DFT results

With DFT (r2SCAN), we obtain for VAl (P2<sub>1</sub>/m) a bulk modulus of 153 GPa. Calculations on thortveitite-type Y<sub>2</sub>Si<sub>2</sub>O<sub>7</sub> (+1.5% biaxial strain in the (100) plane) with r2SCAN+D3(BJ) (remark: without LO-TO splitting) yield a highest zone-center phonon frequency of 1092 cm⁻¹. Calculations on NaS (Cmce) with DFT (PBEsol) (remark: without LO-TO splitting) yield a highest zone-center phonon frequency of 454 cm⁻¹. Experiment gives NaS (P63/mmc) a highest zone-centre phonon of 450 cm⁻¹ (powder, Raman). With hybrid DFT (HSE06), we obtain for TaPtCuZn (F-43m) a theoretical band gap of 0.00 eV. With hybrid DFT (HSE06), we obtain for Ba<sub>4</sub>Y<sub>3</sub>LuO<sub>10</sub> (Cm) a volume of 18.3 Å³ per atom. With hybrid DFT (HSE06), we obtain for Sc3PTe2 (I4/mmm) a theoretical band gap of 0.00 eV. With r2SCAN+D3(BJ), we obtain for SbN<sub>9</sub> (R-3) (at 6 GPa) a theoretical band gap of 2.44 eV. With DFT (r2SCAN), we obtain for Cs<sub>2</sub>PdH<sub>4</sub> (P4<sub>2</sub>/mnm) a formation energy of -0.36 eV per atom. Calculations on Sc<sub>2</sub>SbSe (P4/mmm) with DFT (r2SCAN) yield a density of states within about 0.2 eV of the Fermi level of 0.464 states/eV per atom, a mean Fermi velocity of 5.469 10⁵ m/s, a Drude plasma energy (mean over directions) of 4.155 eV, a Drude plasma energy (in the basal plane) of 4.075 eV, a Drude plasma energy (along c) of 4.312 eV and a resistivity times mean free path, ρλ (mean over directions) of 16.96 10⁻¹⁶ Ω m². With DFT (LDA), we obtain for In<sub>2</sub>S<sub>2</sub>Te (I4<sub>1</sub>md) a mean electron effective mass of 0.20 electron masses. Calculations on Ti<sub>2</sub>Nb<sub>3</sub> (R-3m) (on the lattice of Ti2W3) with DFT (LDA) yield a density of states within about 0.2 eV of the Fermi level of 1.516 states/eV per atom. With DFT (PBEsol), we obtain for Y<sub>2</sub>AsTe (R-3m) (on the lattice of Sc2AsTe) (remark: without LO-TO splitting) a highest zone-center phonon frequency of 268 cm⁻¹. Calculations on BaTaO3 (Pm-3m) with LDA (VWN) yield a density of states within about 0.2 eV of the Fermi level of 0.234 states/eV per atom. Calculations on MgLu<sub>2</sub>N (P6<sub>3</sub>/mmc) with TASK yield a density of states within about 0.2 eV of the Fermi level of 0.733 states/eV per atom. With DFT (PBEsol), we obtain for In<sub>4</sub>NP<sub>2</sub>Sb (P3m1) a lowest optical phonon at the zone centre (negative if imaginary) of 28.57 cm⁻¹. With WC, we obtain for ordered In<sub>0.5</sub>Ga<sub>0.5</sub>S (C2/c) (remark: doubtful: it includes the strain energy of another functional's geometry) a formation energy of -0.54 eV per atom. With DFT (r2SCAN), we obtain for KTl2TaO4 (Cm) (-1% biaxial strain in the (001) plane) (remark: without LO-TO splitting) a highest zone-center phonon frequency of 850 cm⁻¹. With DFT (PBEsol), we obtain for Al2Se5 (I4/m) a mean electron effective mass of 0.57 electron masses. With DFT (PBEsol), we obtain for Co<sub>2</sub>Ir<sub>2</sub>Sb<sub>4</sub>TeSe<sub>3</sub> (P1) a transverse speed of sound in a polycrystal of 2.919 km/s and an elastic Debye temperature of 360.3 K. With DFT (r2SCAN), we obtain for AgTlGeF<sub>6</sub> (P312) (-4.5% biaxial strain in the (0001) plane) (remark: doubtful: two programs disagree under PBEsol) a lattice constant c of 5.788 Å. With DFT (PBEsol), we obtain for Mo<sub>2</sub>AlC (P6<sub>3</sub>/mmc) (on the lattice of Ta2AlC) a density of states within about 0.2 eV of the Fermi level of 0.613 states/eV per atom. Calculations on Hf2Si (I4/mcm) (+2.4% biaxial strain in the (001) plane) with DFT (PBEsol) yield an energy relative to the unstrained cell of 19.73 meV/atom and a mean in-plane stress, positive in tension of 6.983 GPa. With MACE-MPA-0 (machine-learned potential), we obtain for TaSi<sub>2</sub> (Fddd) a volume of 14.5 Å³ per atom. In the lab, TaSi2 (P6422) shows a volume of 14.47 Å³/atom (diffraction). Calculations on Ir<sub>2</sub>CuNi (I-4m2) with DFT (PBEsol) yield a bulk modulus of 293 GPa.